{"compound": "Tb2BiO2", "space_group": "I4/mmm, no. 139", "method": "DFT (PBE)", "atomic volume [Å³ per atom]": 21}
{"compound": "ordered In0.4Ga0.6N", "space_group": "R3m, no. 160", "method": "PET-OMat-S (machine-learned potential)", "atomic volume [Å³ per atom]": 13}
{"compound": "Ti7CN6", "space_group": "R-3m", "system": "+2.4% uniaxial strain along [0001]", "method": "DFT (r2SCAN)", "atomic volume [Å³ per atom]": 10}
{"compound": "Ta2Nb3VN6", "space_group": "P3m1", "system": "+3% uniaxial strain along [1-100]", "method": "rSCAN", "atomic volume [Å³ per atom]": 11}
{"compound": "GeTiCSn", "space_group": "P3m1", "method": "DFT (PBEsol)", "atomic volume [Å³ per atom]": 18}
{"compound": "Ti2PdAg", "space_group": "Pmm2, no. 25", "method": "MACE-MPA-0 (machine-learned potential)", "atomic volume [Å³ per atom]": 16}
{"compound": "B2SbAs", "space_group": "R3m", "method": "rSCAN", "atomic volume [Å³ per atom]": 16}
{"compound": "Zr3C2", "space_group": "P63/mmc, no. 194", "method": "DFT (PBEsol)", "atomic volume [Å³ per atom]": 15}
{"compound": "Ta", "space_group": "Im-3m", "method": "DFT (PBE)", "atomic volume [Å³ per atom]": 18, "measured": "volume 18.06 Å³/atom (diffraction)"}
{"compound": "PdNi", "space_group": "P-6m2, no. 187", "method": "SevenNet-l3i5 (machine-learned potential)", "atomic volume [Å³ per atom]": 13}
{"compound": "ordered CdS0.5Se0.5", "space_group": "R-3m, no. 166", "method": "PET-OMAD-S (machine-learned potential)", "atomic volume [Å³ per atom]": 21}
{"compound": "In8P5As3", "space_group": "Pm", "method": "SevenNet-0+D3(BJ) (machine-learned potential)", "atomic volume [Å³ per atom]": 26}
{"compound": "YGaAl2N4", "space_group": "P3m1, no. 156", "method": "PET-OMat-S+D3(BJ) (machine-learned potential)", "atomic volume [Å³ per atom]": 12}
{"compound": "La2ReO5", "space_group": "I4/m, no. 87", "system": "-1.5% uniaxial strain along [110]", "method": "PET-OMAD-S (machine-learned potential)", "atomic volume [Å³ per atom]": 15}
{"compound": "ordered SrHf0.5Ti0.5O3", "space_group": "P4/mmm, no. 123", "system": "+4.5% biaxial strain in the (110) plane", "method": "PET-OMAD-S (machine-learned potential)", "atomic volume [Å³ per atom]": 14}
{"compound": "CuZr", "space_group": "Cm, no. 8", "system": "+1.5% biaxial strain in the (010) plane", "method": "PET-OMAD-S (machine-learned potential)", "atomic volume [Å³ per atom]": 17}